Calculated properties

Calculations on BiSb3Te6 (R3m) with r2SCAN+D4 yield a bulk modulus B0 of 27 GPa. Experiment gives BiSb3Te6 (alloy, R-3m) a bulk modulus of 39 GPa (ultrasonic pulse-echo).
Calculations on C2HCl5 (No. 14) with r2SCAN+rVV10 yield a bulk modulus B0 of 11 GPa.
With HSE06 with spin-orbit coupling where it matters, over all directions, we obtain for MgSnO3 (magnesium tin oxide) (No. 161) an electron effective mass m* of 0.33 mₑ.
Calculations on Cr3NiP4 (chromium nickel phosphide) (No. 6) with r²SCAN yield a modulus of rigidity (G) of 105 GPa and a Young modulus of 239 GPa.
With r²SCAN, we obtain for Cs2MgTe2 (Ibam) a mass per unit volume of 3.97 g/cm^3, a ΔE vs. competing phases of -35 meV/atom and a cohesion energy of 2.82 eV atom⁻¹.
With a learned potential, on slabs that it relaxed and DFT didn't, we obtain for Sc3HfO6 (scandium hafnium oxide) (No. 11) an area-weighted surface energy of the Wulff shape (MLIP-relaxed slabs, no DFT relaxation) of 1.52 J m-2, a percentage area of the dominant form in the equilibrium habit, from slabs optimised with a machine-learned interatomic potential and not DFT of 34 %, an equilibrium crystal shape (ECS) flatness (slabs relaxed by ML potential, not DFT) of 1.079, a Wulff shape elongation (MLIP-relaxed slabs, no DFT relaxation) of 1.12 and an ECS sphericity from MLFF-relaxed slabs without DFT relaxation of 0.92.
Calculations on the (0001) surface of Tl2Zn3F8 (R-3m) with r2SCAN+rVV10 yield an ionization potential of 6.26 eV.
With r²SCAN, we obtain for Zr2TiO6 (zirconium titanium oxide) (No. 60) a magnetic moment per atom of 0.00 Bohr magnetons per atom.
Calculations on langasite-type La3Ga5ZrO14 with HSE06 yield a calculated lowest direct bandgap of 5.68 eV.
With RPBE, we obtain for a (10-10)-oriented surface of N1 Sb3 Zr5 (No. 193) (slab: large) a H adsorption energy (RPBE) of -0.73 eV.
With r²SCAN, we obtain for a (110)-oriented surface of chalcopyrite ZnSiP2 (No. 122) an ionization potential of 5.79 eV.
Calculations on SrLuCuSe3 (Cmcm) with HSE06 yield a calculated energy band gap of 1.95 eV.